Compound  Symmetry  Case  Method  Remark  Bulk modulus [GPa]  experiment
Al₄CoPtRu₂  P4mm  -  DFT (r2SCAN)  -  209  -
CoCu₂Ni₄  C2/m  -  PET-OMat-S (machine-learned potential)  -  187  -
AlInNa₂Se₄  I4̄  -  AM05  -  25  -
C₁₂H₁₄Cl₂P₂O₈  P1̄  -  rVV10  -  15  -
Ga₂TiZn  P4/mmm  -  SevenNet-l3i5 (machine-learned potential)  -  101  -
Pt4Co4Al  I4/mmm  -  DFT (r2SCAN)  -  208  -
cubic CTi  -  -  DFT-PBEsol  -  267  bulk modulus = 240 GPa
RhTi₂V₃  R3̄m  using the Hf₂V₃Rh cell parameters  DFT (r2SCAN)  -  128  -
NbPd₇  Fm3̄m  at 3 gigapascals  optPBE-vdW  -  194  -
CCoN₂  P6₃/mmc  -  PET-MAD-S 1.6 (machine-learned potential)  -  169  -
AuBiSn  P4̄3m  -  DFT-PBEsol  -  75  -
MnLi2SiTe4  I-42m  -  DFT-PBEsol  -  31  -
HfSe₂  R3̄m  -  DFT (LDA)  -  38  -
AuIn₂IrMg₄  P6̄m2  -  DFT-PBEsol  -  82  -
AsBiS₄  I4̄  -  DFT-PBEsol  doubtful: the cell is unstable against strain in DFT  31  -
Ac₂S₂Te  P3̄m1  -  PET-OMat-S (machine-learned potential)  -  49  -
Ca₃Pd₈Pt  R3̄m  -  PET-OMAD-S (machine-learned potential)  -  123  -
Mn₂Mo₃Ni₃Pt₂  P4/mmm  -  DFT-PBEsol  -  216  -
Ba2UMnO6  Fm-3m  -  SOGGA11  doubtful: the cell is unstable against strain in DFT  74  -
GdYIn2Al4  P4/mmm  -  hybrid DFT (HSE06)  -  71  -
As₂VW  Pmc2₁  -  MACE-MPA-0 (machine-learned potential)  -  170  -
AuNi₂Ti  P4/mmm  -  SevenNet-0 (machine-learned potential)  -  152  -
Ti2CoNiGe2  Pmc21  on the lattice of Ti2CoIrGe2  DFT (r2SCAN)  -  133  -
Y2Zn2Pb  P4/mbm  -  PET-OMAD-S (machine-learned potential)  -  62  -
Ga₂Rh₂Sn  P3̄m1  -  DFT-PBEsol  -  137  -
Ag₃NbSe₃Te  R3m  -  DFT-PBEsol  -  26  -
CoRu₃W  Cm  -  PET-OMat-S (machine-learned potential)  -  267  -
Ag₂AlTi  Fm3̄m  -  HISS  -  127  -
SnTi₂  P6₃/mmc  -  HSE03  -  127  -
AlCoFe  P3m1  -  PET-OMat-S (machine-learned potential)  -  175  -
ordered In₀.₂₅Al₀.₇₅Te  P6₃mc  -  MACE-MPA-0+D3(BJ) (machine-learned potential)  -  23  -
Co₃Sn₄  R3̄m  -  DFT-PBEsol  -  124  -